Simulation summary

Boltzmann equation in r2SCAN predicts that Be2PbGeAs4 [I-4] has a share of the lattice thermal conductivity that is tunnelling between modes at 300 K by the Boltzmann equation in r2SCAN of 0.26 %, a ratio of the lattice thermal conductivity in r2SCAN at 300 K in the best direction to that in the worst of 1.23, a lattice thermal conductivity in r2SCAN at 300 K in the worst direction of 16.76 W/(m K), a mean width of the phonons, as a share of their frequency, in r2SCAN at 300 K of 0.4 % and a mean lattice thermal conductivity at 300 K by the Boltzmann equation in r2SCAN of 19.38 W/(m K).
Boltzmann equation in r2SCAN+rVV10 predicts that Y3CuGeSe7 [P63] has a share of the lattice thermal conductivity that is tunnelling between modes at 300 K by the Boltzmann equation in r2SCAN of 15.91 %, a ratio of the best direction's lattice thermal conductivity to the worst's at 300 K by the Boltzmann equation in r2SCAN of 1.03, a lattice thermal conductivity in its worst direction at 300 K by the Boltzmann equation in r2SCAN of 1.48 W/(m K), a mean width of the phonons, as a share of their frequency, at 300 K by the Boltzmann equation in r2SCAN of 2.72 % and a mean lattice thermal conductivity at 300 K by the Boltzmann equation in r2SCAN of 1.51 W/(m K).
Boltzmann equation in r2SCAN+rVV10 gives Bi2TeS2 [R-3m] a share of the lattice thermal conductivity that is tunnelling between modes at 300 K by the Boltzmann equation in r2SCAN of 8.46 %, a ratio of the best direction's lattice thermal conductivity to the worst's at 300 K by the Boltzmann equation in r2SCAN of 3.26, a lattice thermal conductivity in its worst direction at 300 K by the Boltzmann equation in r2SCAN of 0.73 W/(m K), a mean width of the phonons, as a share of their frequency, at 300 K by the Boltzmann equation in r2SCAN of 4.53 % and a mean lattice thermal conductivity in r2SCAN with dispersion forces at 300 K of 1.83 W/(m K).
Boltzmann equation in r2SCAN gives CuZn2InSe4 [I-42m] a share of the lattice thermal conductivity that is tunnelling between modes at 300 K by the Boltzmann equation in r2SCAN of 1.75 %, a ratio of the best direction's lattice thermal conductivity to the worst's at 300 K by the Boltzmann equation in r2SCAN of 1.00, a lattice thermal conductivity in its worst direction at 300 K by the Boltzmann equation in r2SCAN of 8.23 W/(m K), a mean width of the phonons, as a share of their frequency, at 300 K by the Boltzmann equation in r2SCAN of 1.82 % and a mean lattice thermal conductivity at 300 K by the Boltzmann equation in r2SCAN of 8.24 W/(m K).
Boltzmann equation in r2SCAN+rVV10 gives β-GaS a share of the lattice thermal conductivity that is tunnelling between modes at 300 K by the Boltzmann equation in r2SCAN of 0.00 %, a ratio of the lattice thermal conductivity in r2SCAN with dispersion forces at 300 K in the best direction to that in the worst of 13.4, a lattice thermal conductivity in its worst direction at 300 K by the Boltzmann equation in r2SCAN of 3.07 W/(m K), a mean width of the phonons, as a share of their frequency, in r2SCAN with dispersion forces at 300 K of 0.5 % and a mean lattice thermal conductivity at 300 K by the Boltzmann equation in r2SCAN of 28.43 W/(m K). When GaS (P63/mmc) is measured, the thermal conductivity is 10 W/(m K) (single crystal, in the basal plane, 295 K, steady-state heat flow).
Boltzmann equation in r2SCAN gives Cu3InTe4 [P-4m2] a share of the lattice thermal conductivity that is tunnelling between modes at 300 K by the Boltzmann equation in r2SCAN of 0.88 % and a mean width of the phonons, as a share of their frequency, in r2SCAN at 300 K of 1.5 %.
Boltzmann equation in r2SCAN predicts that theta-Al2O3 [C2/m] has a share of the lattice thermal conductivity that is tunnelling between modes at 300 K by the Boltzmann equation in r2SCAN of 1.15 %, a ratio of the best direction's lattice thermal conductivity to the worst's at 300 K by the Boltzmann equation in r2SCAN of 1.78, a lattice thermal conductivity in its worst direction at 300 K by the Boltzmann equation in r2SCAN of 28.46 W/(m K), a mean width of the phonons, as a share of their frequency, at 300 K by the Boltzmann equation in r2SCAN of 0.69 % and a mean lattice thermal conductivity in r2SCAN at 300 K of 38.18 W/(m K). Experimentally, Al2O3 (phase not stated) has a thermal conductivity of 0.29 W/(cm K), or 29 W/(m K) (ceramic, 99 wt% Al2O3).
Boltzmann equation in r2SCAN+rVV10 predicts that AlAs3Sr3 [Cmce] has a share of the lattice thermal conductivity that is tunnelling between modes at 300 K by the Boltzmann equation in r2SCAN of 11.78 %, a ratio of the best direction's lattice thermal conductivity to the worst's at 300 K by the Boltzmann equation in r2SCAN of 1.26, a lattice thermal conductivity in its worst direction at 300 K by the Boltzmann equation in r2SCAN of 1.66 W/(m K), a mean width of the phonons, as a share of their frequency, at 300 K by the Boltzmann equation in r2SCAN of 1.38 % and a mean lattice thermal conductivity in r2SCAN with dispersion forces at 300 K of 1.81 W/(m K).
Boltzmann equation in r2SCAN+rVV10 gives SeZn [P6222] a share of the lattice thermal conductivity that is tunnelling between modes at 300 K by the Boltzmann equation in r2SCAN of 4.49 %, a ratio of the best direction's lattice thermal conductivity to the worst's at 300 K by the Boltzmann equation in r2SCAN of 1.05, a lattice thermal conductivity in its worst direction at 300 K by the Boltzmann equation in r2SCAN of 5.63 W/(m K), a mean width of the phonons, as a share of their frequency, at 300 K by the Boltzmann equation in r2SCAN of 2.15 % and a mean lattice thermal conductivity at 300 K by the Boltzmann equation in r2SCAN of 5.73 W/(m K). In the lab, SeZn (F-43m) shows a thermal conductivity of 19 W/(m K) (300 K).
Boltzmann equation in r2SCAN predicts that BeHgS2 [I-42d] has a share of the lattice thermal conductivity that is tunnelling between modes at 300 K by the Boltzmann equation in r2SCAN of 9.60 %, a ratio of the best direction's lattice thermal conductivity to the worst's at 300 K by the Boltzmann equation in r2SCAN of 1.17, a lattice thermal conductivity in its worst direction at 300 K by the Boltzmann equation in r2SCAN of 1.82 W/(m K), a mean width of the phonons, as a share of their frequency, at 300 K by the Boltzmann equation in r2SCAN of 3.03 % and a mean lattice thermal conductivity at 300 K by the Boltzmann equation in r2SCAN of 2.03 W/(m K).
Boltzmann equation in r2SCAN predicts that CdCu2GeSe2Te2 [C2] has a share of the lattice thermal conductivity that is tunnelling between modes at 300 K by the Boltzmann equation in r2SCAN of 2.11 %, a ratio of the lattice thermal conductivity in r2SCAN at 300 K in the best direction to that in the worst of 1.2, a lattice thermal conductivity in r2SCAN at 300 K in the worst direction of 3.52 W/(m K), a mean width of the phonons, as a share of their frequency, in r2SCAN at 300 K of 2.5 % and a mean lattice thermal conductivity at 300 K by the Boltzmann equation in r2SCAN of 3.87 W/(m K).
Boltzmann equation in r2SCAN gives CuInSeS [I212121] a share of the lattice thermal conductivity that is tunnelling between modes at 300 K by the Boltzmann equation in r2SCAN of 1.70 %, a ratio of the best direction's lattice thermal conductivity to the worst's at 300 K by the Boltzmann equation in r2SCAN of 1.05, a lattice thermal conductivity in its worst direction at 300 K by the Boltzmann equation in r2SCAN of 6.08 W/(m K), a mean width of the phonons, as a share of their frequency, at 300 K by the Boltzmann equation in r2SCAN of 2.84 % and a mean lattice thermal conductivity at 300 K by the Boltzmann equation in r2SCAN of 6.26 W/(m K).
Boltzmann equation in r2SCAN gives Mg3HgTe4 [P-43m] a share of the lattice thermal conductivity that is tunnelling between modes at 300 K by the Boltzmann equation in r2SCAN of 3.33 %, a ratio of the best direction's lattice thermal conductivity to the worst's at 300 K by the Boltzmann equation in r2SCAN of 1.00, a lattice thermal conductivity in its worst direction at 300 K by the Boltzmann equation in r2SCAN of 2.54 W/(m K), a mean width of the phonons, as a share of their frequency, at 300 K by the Boltzmann equation in r2SCAN of 1.79 % and a mean lattice thermal conductivity in r2SCAN at 300 K of 2.54 W/(m K).
Boltzmann equation in r2SCAN+rVV10 gives ordered Mg0.25Cd0.5Zn0.25Te [I-4] a share of the lattice thermal conductivity that is tunnelling between modes at 300 K by the Boltzmann equation in r2SCAN of 1.58 %, a ratio of the best direction's lattice thermal conductivity to the worst's at 300 K by the Boltzmann equation in r2SCAN of 1.11, a lattice thermal conductivity in its worst direction at 300 K by the Boltzmann equation in r2SCAN of 4.36 W/(m K), a mean width of the phonons, as a share of their frequency, at 300 K by the Boltzmann equation in r2SCAN of 1.50 % and a mean lattice thermal conductivity in r2SCAN with dispersion forces at 300 K of 4.67 W/(m K).
Boltzmann equation in r2SCAN predicts that GaLiO2 [Pna21] has a share of the lattice thermal conductivity that is tunnelling between modes at 300 K by the Boltzmann equation in r2SCAN of 0.95 %, a ratio of the best direction's lattice thermal conductivity to the worst's at 300 K by the Boltzmann equation in r2SCAN of 1.16, a lattice thermal conductivity in r2SCAN at 300 K in the worst direction of 20.14 W/(m K), a mean width of the phonons, as a share of their frequency, at 300 K by the Boltzmann equation in r2SCAN of 0.90 % and a mean lattice thermal conductivity at 300 K by the Boltzmann equation in r2SCAN of 21.79 W/(m K). As measured, GaLiO2 (Pna21) has a thermal conductivity of 17 W/(m K) (single crystal, 295 K, 3-omega).
Boltzmann equation in r2SCAN gives GaO3Sc [P63cm] a share of the lattice thermal conductivity that is tunnelling between modes at 300 K by the Boltzmann equation in r2SCAN of 6.24 %, a ratio of the best direction's lattice thermal conductivity to the worst's at 300 K by the Boltzmann equation in r2SCAN of 1.04, a lattice thermal conductivity in its worst direction at 300 K by the Boltzmann equation in r2SCAN of 12.78 W/(m K), a mean width of the phonons, as a share of their frequency, at 300 K by the Boltzmann equation in r2SCAN of 1.74 % and a mean lattice thermal conductivity in r2SCAN at 300 K of 12.9 W/(m K).